DFT results

PBEsol predicts that CdYCsCl6 (space group P312, No. 149) has a volume of 34.2 Å³/atom.

r2SCAN+rVV10 predicts that VZrTiTe6 (space group Cm, No. 8) has a volume of 28.1 Å³/atom.

r²SCAN predicts that Mo2Nb4Si3Ge (space group Immm, No. 71) has a volume of 15.5 Å³/atom.

PBEsol+D3(BJ) predicts that ZnSnSe2 (space group P3m1, No. 156) has a volume of 25.3 Å³/atom.

MACE-MPA-0 (machine-learned potential) predicts that NbTaAl2O8 (space group Pnc2, No. 30) (under 12 GPa pressure) has a volume of 9.9 Å³/atom.

rev-vdW-DF2 gives silver dithionate (AgSO3) (space group C2/m, No. 12) a volume of 15.8 Å³/atom.

HSE06 gives barium zirconium oxide (BaZrO3) (space group I4/mcm, No. 140) a volume of 14.7 Å³/atom. In the lab, BaZrO3 (Pm-3m) shows a volume of 14.73 Å³/atom (diffraction).

PET-OMat-S (machine-learned potential) gives Fe5Ir (space group Cmmm) a volume of 12.4 Å³/atom.

SevenNet-l3i5 (machine-learned potential) predicts that TaMoCo10 (space group R-3) has a volume of 11.6 Å³/atom.

EAM (force field) gives TaPd8 (space group I4/mmm) a volume of 15.1 Å³/atom.

LDA predicts that boron monoselenide (BSe) (space group Fmm2, No. 42) has a volume of 15.9 Å³/atom.

MACE-MPA-0 (machine-learned potential) gives CdCu2SiSe2Te2 (space group Fmm2, No. 42) a volume of 26.0 Å³/atom.

r²SCAN gives Ni13Pd3 (space group P-6m2, No. 187) (under 2.5 GPa pressure) a volume of 11.4 Å³/atom.

vdW-DF2 predicts that GaIn5N5As (space group P3m1, No. 156) has a volume of 18.4 Å³/atom.

PET-MAD-S 1.6 (machine-learned potential) gives RuNb8 (space group I4/mmm, No. 139) (-1% [100] uniaxial strain) a volume of 17.5 Å³/atom.

PET-OMat-S (machine-learned potential) predicts that CoIrAl (space group F-43m) has a volume of 16.0 Å³/atom.

PBEsol gives Cr2MoGe (space group Ama2, No. 40) (ε_biax = -1% in the (010) plane) a volume of 12.6 Å³/atom.

PBEsol gives TaGe (space group F-43m) a volume of 24.1 Å³/atom.

HSE06 predicts that IrZrSi (space group P-62m, No. 189) has a volume of 16.4 Å³/atom.

r²SCAN predicts that PtPd2Au (space group P4/mmm) (+3% biaxial strain in the (001) plane) has a volume of 15.8 Å³/atom.

EAM (force field) predicts that NiZr8 (space group I4/mmm, No. 139) (remark: doubtful: it relaxed to a cell whose proportions differ from the given one's by over 8%) has a volume of 21.7 Å³/atom.

PBEsol predicts that hexagonal tungsten mononitride (space group P-6m2, No. 187) has a volume of 10.1 Å³/atom. Measurements on WN (P-6m2) find a volume of 10.23 Å³/atom (diffraction).

PBEsol gives CrAgLiO4 (space group I-4, No. 82) (+3.6% [001] uniaxial strain) a volume of 14.3 Å³/atom.

PET-MAD-S 1.6+D3(BJ) (machine-learned potential) predicts that Pb4H6Cl10Si4 (space group P-1) has a volume of 25.7 Å³/atom.